When fcc Ag is calculated with DFT-PBEsol, the Poisson's ratio (Voigt–Reuss–Hill average) is 0.365, the longitudinal sound speed in the polycrystalline material is 3.943 km s⁻¹, the polycrystalline shear wave velocity is 1.819 km s⁻¹ and the Debye temperature from elastic constants is 239.0 K. When Ag (Fm-3m) is measured, the Poisson's ratio is 0.37 (polycrystal, 295 K), the longitudinal speed of sound is 3600 m/s (typical value), the transverse speed of sound is 1590 m/s (from measured elastic properties) and the Debye temperature is 225 K (bulk).
We ran MACE-MPA-0 (machine-learned potential) on Mg$_{2}$Cd$_{2}$SeTe$_{3}$ (space group C2, no. 5) and found that its E$_{f}$ is -0.75 eV per atom.
We ran SevenNet-0 (machine-learned potential) on Na$_{4}$CuPdF$_{8}$ (space group P-1, no. 2) and found that its Debye temperature from elastic constants is 267.2 K.
We ran DFT (LDA) on a free-standing 2D crystal of Bi$_{3}$Se$_{4}$ (space group R-3m, no. 166) (2-layer slab) and found that its DOS near E$_{F}$ (about ±0.2 eV) is 0.358 states/eV per atom.
When double perovskite Ba$_{2}$CaIrO$_{6}$ is calculated with vdW-DF2 (remark: doubtful), the DOS near E$_{F}$ (about ±0.4 eV) is 0.645 states/eV per atom.
We ran DFT (r2SCAN) on a (100) thin film of VO$_{2}$ (thickness of about 9 Å, with substitution of the outermost O by Se) and found that its work function φ is 5.42 eV.
When a Sc atom occupying a Ti lattice site (Sc$_{\mathrm{Ti}}$) in GeTiO$_{4}$ (space group P-42$_{1}$m, no. 113) (1 out of 4) is calculated with DFT-PBE, the substitutional energy is 1.09 eV.
When a C atom occupying a N lattice site (C$_{\mathrm{N}}$) (site 5 of 8) in GeSi$_{2}$N$_{4}$ (space group Pm, no. 6) (1 out of 16) is calculated with DFT-PBEsol, the net spin magnetic moment per cell is 1 μ_B and the largest atomic spin magnetic moment is 0.360 μ_B.